Simulation summary

crystal & symmetry & case & functional & remark & result & expt. \\
\hline
ordered CdTe$_{0.75}$Se$_{0.25}$ & P$\bar{4}$3m, no. 215 & on the lattice of Hg4Te3Se & GGA-PBEsol & - & directionally averaged hole effective mass (harmonic mean) 0.119 m₀ & - \\
In2AlSb2As & P3m1 & +2.4% biaxial strain in the (0001) plane & PET-MAD-S 1.6 (machine-learned potential) & - & E(ε) − E(0) 10.86 meV atom⁻¹; mean biaxial stress (tension positive) 2.279 GPa & - \\
ordered Ta$_{0.4}$Nb$_{0.6}$N & C2/m, no. 12 & - & r2SCAN+SOC & doubtful: it includes the strain energy of another functional's geometry & formation energy -1.11 eV atom⁻¹ & - \\
ordered Sb$_{2}$S$_{1.5}$Te$_{1.5}$ & Immm, no. 71 & - & rSCAN & - & density of electronic states g(E) within roughly 0.2 eV on either side of the Fermi level 0.568 states/eV per atom & - \\
TaSi5C6 & P3m1 & - & WC & - & density of electronic states g(E) within roughly 0.4 eV on either side of the Fermi level 0.153 states/eV per atom & - \\
Hf$_{4}$N$_{7}$Ti$_{3}$ & C2/m, no. 12 & - & GGA-PBEsol & - & density of electronic states g(E) within roughly 0.4 eV on either side of the Fermi level 0.368 states/eV per atom & - \\
Al$_{7}$Nb$_{3}$Ru$_{2}$ & Fmmm, no. 69 & -1% biaxial strain in the (100) plane & MACE-MPA-0 (machine-learned potential) & - & volume 15.6 Å³/atom & - \\
NbO$_{3}$SW & - & 2D form & GGA-PBEsol & - & average nearest-neighbor distance ⟨d$_{NN}$⟩ 2.097 angstrom; vertical distance between the top and bottom atoms 3.337 angstrom; unit cell dimension a 5.904 angstrom; b-axis length 10.29 angstrom; average of the 3 shortest interatomic distances from the O site 2.052 angstrom & - \\
MgAg2 & Immm & - & r²SCAN & - & minimum optical phonon frequency ω$_{min}$ at the Γ point (imaginary modes negative) 106.5 cm-1 & - \\
Ga2InN3 & P-3m1 & - & HSEsol & - & calculated band gap 1.60 eV & - \\
Al$_{2}$BaO$_{6}$Ti & P4/mmm, no. 123 & at 1.5 GPa & r²SCAN & - & unit cell dimension a 3.718 angstrom; c-axis lattice parameter 7.372 angstrom; mass per unit volume 5.461 g/cc; average nearest-neighbor distance ⟨d$_{NN}$⟩ 1.976 angstrom; average of the 12 shortest interatomic distances from the Ti site 2.489 angstrom & - \\
MgGaB2C2 & Pmm2 & on the lattice of MgAlB2C2 & GGA-PBEsol & - & average nearest-neighbor distance ⟨d$_{NN}$⟩ 1.848 angstrom; average of the 12 shortest interatomic distances from the Ga site 2.734 angstrom & - \\
hexagonal close-packed Na & - & - & GGA-PBE & - & volume 37.1 Å³/atom & volume 37.81 Å³/atom (5 K, diffraction) \\
FeNi$_{3}$ & I4/mmm, no. 139 & -2.4% biaxial strain in the (001) plane & GGA-PBEsol & - & strain perpendicular to the (001) plane 2.751 % & - \\
bcc Rb & - & - & RPBE & - & density of electronic states g(E) within roughly 0.2 eV on either side of the Fermi level 0.928 states/eV per atom; average electron speed at the Fermi level 7.400 10⁵ m/s & - \\
AgCuMn$_{2}$P$_{2}$ & Pmm2, no. 25 & - & GGA-PBEsol & - & density of electronic states g(E) within roughly 0.2 eV on either side of the Fermi level 0.308 states/eV per atom; max. atomic spin moment m$_{s}$ 2.865 Bohr magnetons & - \\
SiTi & Cmmm, no. 65 & at 7.5 GPa & GGA-PBEsol & - & unit cell dimension a 3.584 angstrom; b-axis length 3.999 angstrom; c-axis lattice parameter 3.750 angstrom; mass per unit volume 4.692 g/cc; average nearest-neighbor distance ⟨d$_{NN}$⟩ 2.594 angstrom; distance from silicon to the closest atom in its first coordination shell 2.594 angstrom & SiTi (orthorhombic, Pnma) at ambient pressure: density 4.34 g/cm³ (printed as specific gravity) \\
WTiMoS6 & - & sheet, -0.5% uniaxial strain in its plane, at right angles to a shortest lattice vector & PW91 & - & CBM depth below vacuum 5.86 eV & - \\
AlCuSSe & R3m, no. 160 & -2.25% biaxial strain in the (11-20) plane & r²SCAN & without LO-TO splitting & ω$_{max}$(Γ) 543 cm-1 & - \\
ordered GeSe$_{0.5}$Te$_{0.5}$ & Cm, no. 8 & - & HSE06@PBE & - & calculated direct band gap 0.952 eV & - \\
Bi$_{2}$Se$_{2}$Te & - & 2D form & GGA-PBE & without LO-TO splitting & ω$_{max}$(Γ) 165 cm-1 & - \\
Gd$_{8}$O$_{8}$S$_{3}$Te & P4/mmm, no. 123 & - & PBE+U & - & max. atomic spin moment m$_{s}$ 6.850 Bohr magnetons & - \\
Mn3TeO6 & R-3 & +2% biaxial strain in the (0001) plane & MACE-MPA-0 (machine-learned potential) & not the ground state & volume 13.0 Å³/atom & unstrained Mn3TeO6 (R-3): volume 12.11 Å³/atom (293 K, diffraction) \\
TaMoTe4 & - & sheet & GGA-PBE & - & work function Φ 4.80 eV & - \\